Calculated properties

[vdW-DF-cx] Pd-In compound PdIn (Pm-3m), ε_biax = +1.5% in the (111) plane: V/N = 18 Å³ per atom
[r²SCAN] Ca-Ir-Pd-Zn compound Ca₂IrPdZn (Imm2): density of states within about 0.2 eV of the Fermi energy = 0.342 states/eV per atom
[r²SCAN] SnGe₃O₈ (C2/m): average electron effective mass = 0.24 m_e
[TM] Ti₂Mn₂VNiAl₂ (P-4m2) (remark: doubtful: it includes the strain energy of another functional's geometry): ΔH_f = -0.3 eV per atom
[AM05] ZnTe (P63mc): theoretical electronic band gap = 1.3 eV; vs lab value: ZnTe (zinc blende, F-43m): band gap = 2.25 eV
[PBEsol] strontium metaplumbate (Imma): ΔH_f = -1.8 eV per atom; vs lab value: SrPbO3 (Pnma): formation enthalpy = -949.4 kJ/mol (powder, 298.15 K, isoperibol solution calorimetry in 6M HCl)
[PET-MAD-S 1.6 (machine-learned potential)] Cs₂TeAt₆ (I4/mmm): ΔH_f = -1.0 eV per atom
[PBEsol] Ca3In2O6 (I4/mmm), at 3 GPa: V/N = 14 Å³ per atom